## Sc3Rh2Al in P4/mmm, Rh_Sc (q = 0) (next to 4 Al, 4 Rh and 6 Sc), calculated in a cell of 24 atoms
TASK results
density of electronic states g(E) within roughly 0.4 eV on either side of the Fermi level: 0.466 states/eV per atom

## CoPtCuAl5 in P4mm, (110) surface, slab thickness = 10.0 Å
r2SCAN+rVV10 results
remark: doubtful: it includes the strain energy of another functional's geometry
surface energy: 1.7 J m⁻²

## VNi5As in P4/mmm
r2SCAN results
density of electronic states g(E) within roughly 0.4 eV on either side of the Fermi level: 0.756 states/eV per atom
spin polarisation in the vicinity of the Fermi level: 42.87 %
largest local magnetic moment (spin contribution): 1.035 Bohr magnetons

## In2PSb in C2, (100) surface, slab thickness = 10.9 Å
r2SCAN+D3(BJ)-ATM+SOC results
electron affinity (EA): 4.0 eV

## CsAcS2 in R-3m, (11-20) surface, slab thickness = 4.4 Å
HLE17 results
ionization potential: 5.5 eV

## Nb3B4 in Immm, (100) surface, slab thickness = 4.7 Å
r2SCAN results
density of electronic states g(E) within roughly 0.2 eV on either side of the Fermi level: 0.416 states/eV per atom

## BaMgAg in Pnma, (001) surface, slab thickness = 9.0 Å
rev-vdW-DF2 results
remark: doubtful: it includes the strain energy of another functional's geometry
surface energy: 0.6 J m⁻²

## Zn2TaN3 in Cmc21, (100) surface, slab thickness = 14.6 Å
vdW-DF-cx results
computed VBM–CBM gap: 2.3 eV
lab value: Zn2TaN3 (alloy, P63mc): band gap 2.4 eV (film, UV-Vis absorption)

## AuZnGe in F-43m, (110) surface, slab thickness = 4.3 Å
r2SCAN+SOC results
work function: 4.7 eV

## CaY2AlO in P4/mmm
PBEsol results
bulk modulus: 80 GPa

## Ta2O5 (ditantalum pentoxide) in Pbam, Va_O (q = 0) (site 1 of 3), oxygen-rich, 28 atoms/cell
SevenNet-l3i5 (machine-learned potential) results
defect formation enthalpy ΔH_f: 6.0 eV

## Ga2AlN2P in Imm2, Al_P (q = 0), 30-atom simulation cell, with respect to the elemental phases
r2SCAN results
defect formation enthalpy ΔH_f: 3.2 eV

## AgCu4 in P4/mmm
EAM (force field) results
volume: 13 Å³/atom

## Rh2Au3Zn4 in P-3m1, (11-20) surface, slab thickness = 8.6 Å
PET-OMat-S (machine-learned potential) results
surface energy: 1.1 J m⁻²

## Sc4RuCu2Zn in R-3m
PBEsol results
density of electronic states g(E) within roughly 0.4 eV on either side of the Fermi level: 0.694 states/eV per atom

## MgZrSb in P4/nmm
PBEsol results
enthalpy of formation: -0.6 eV per atom